Calculated properties

Calculations on AgLi2Sn (space group F-43m, No. 216) with PBE yield a ΔHf of -0.38 eV per atom.

Calculations on alpha-tin monoxide with LDA yield a volume of 16.6 Å3/atom. Experimentally, it has a volume of 18.13 Å³/atom (296 K, diffraction).